DFT results

Calculations on TaTiSi4 (space group C2/m) with PBEsol yield a calculated band gap of 0.00 eV.
With r²SCAN, we obtain for LaAg2 (space group I4/mmm) a density of 8.166 g/cm³, a mean distance to the nearest neighbour of 3.053 Å, a lattice constant a of 3.799 Å, a lattice constant c of 9.991 Å and a mean distance from the La site to its 10 nearest neighbours of 3.234 Å.
With BEEF-vdW, we obtain for Sc4In3N7 (space group R3m) a calculated smallest direct gap of 1.492 eV.
Calculations on SrRhGe3 (space group I4mm) (under 5 GPa pressure) with rev-vdW-DF2 yield a calculated band gap of 0.00 eV.
With r²SCAN, we obtain for CuGa2AsS2 (space group I-4m2) (+2% uniaxial strain along [100], other dimensions held) a lowest optical phonon at the zone centre (negative if imaginary) of 72.05 cm⁻¹.
Calculations on V3Cr (space group P4/mmm) with HISS yield a calculated band gap of 0.00 eV.
With PET-MAD-S 1.6 (machine-learned potential), we obtain for InAl2BP4 (space group Amm2) a volume of 19.4 Å³ per atom.
Calculations on HfTi2GeO8 (space group C2/m) with PBEsol yield a shear modulus (Hill average) of 113.3 GPa, a Young's modulus (Hill average) of 291.4 GPa, a Poisson's ratio (Hill average) of 0.285, a longitudinal speed of sound in a polycrystal of 7.800 km/s and a transverse speed of sound in a polycrystal of 4.276 km/s.
Calculations on SrAg2PbCl6 (space group R-3) with PET-OMat-S (machine-learned potential) yield a volume of 30.3 Å³ per atom.
With optB88-vdW, we obtain for Mg2Rh3In (space group Cmmm) (remark: doubtful: it includes the strain energy of another functional's geometry) a formation energy of -0.51 eV per atom.
With vdW-DF2, we obtain for BiSbSe2Te (space group P2_1/m) (under 3 GPa pressure) a calculated smallest direct gap of 0.289 eV. As measured, BiSbSe2Te (tetradymite solid solution, R-3m) at ambient pressure has a band gap of 0.3 eV (77 K, scanning tunneling spectroscopy).
Calculations on ZnCd3Te4 (space group R3m) with PBEsol yield an elastic Debye temperature of 171.5 K.
Calculations on NaMgAsO4 (space group I-4) (under 20 GPa pressure) with PBEsol (remark: without LO-TO splitting) yield a highest zone-center phonon of 868 cm⁻¹.
Calculations on B4PAsSb2 (space group Amm2) (+1.5% (010) biaxial strain, out-of-plane dimension fixed) with vdW-DF3-opt2 yield an energy relative to the unstrained cell of 6.516 meV/atom and a mean in-plane stress, positive in tension of 4.454 GPa.
Calculations on ordered Cd0.5Zn0.5Se (space group I-42d) with HSE06 yield a lattice constant a of 5.939 Å, a lattice constant c of 11.74 Å, a density of 5.383 g/cm³, a mean distance to the nearest neighbour of 2.521 Å and a mean distance from Cd to its 4 nearest neighbours of 2.654 Å.
With r²SCAN, we obtain for Ti4PtLi (space group P4/mmm) (-0.8% biaxial strain in the (110) plane) a strain normal to the (110) plane of 0.549 %.
Calculations on Na2YbCl4 (space group I4/mmm) with r2SCAN+SOC (remark: doubtful: it includes the strain energy of another functional's geometry) yield a formation energy of -2.14 eV per atom.
With r²SCAN, we obtain for WC-type zirconium monotelluride a formation energy of -1.05 eV per atom.
With PBEsol, we obtain for Sr2Al3GaS4Se4 (space group Pm) a static dielectric constant of 9.4.
Calculations on CsCu2RhCl6 (space group R-3) (under 6 GPa pressure) with PBEsol (remark: without LO-TO splitting) yield a highest zone-center phonon of 351 cm⁻¹.
With PBEsol, we obtain for CsCu4P3 (space group R-3m) a lowest optical phonon at the zone centre (negative if imaginary) of 52.88 cm⁻¹.
Calculations on MgSe2 (space group C2/m) with r2SCANh (remark: doubtful: it relaxed to a cell whose proportions differ from the given one's by over 8%) yield a volume of 24.5 Å³ per atom.
With PBEsol, we obtain for BaHgBiH (space group P4/nmm) a density of states within about 0.2 eV of the Fermi level of 0.187 states/eV per atom, a shear modulus (Hill average) of 20.10 GPa, a Young's modulus (Hill average) of 51.32 GPa, an elastic constant C11 of 71.96 GPa, an elastic constant C12 of 23.92 GPa and an elastic constant C13 of 26.77 GPa.
With optB86b-vdW, we obtain for BaSeSO6 (space group R3) (remark: doubtful: it includes the strain energy of another functional's geometry) a formation energy of -1.54 eV per atom.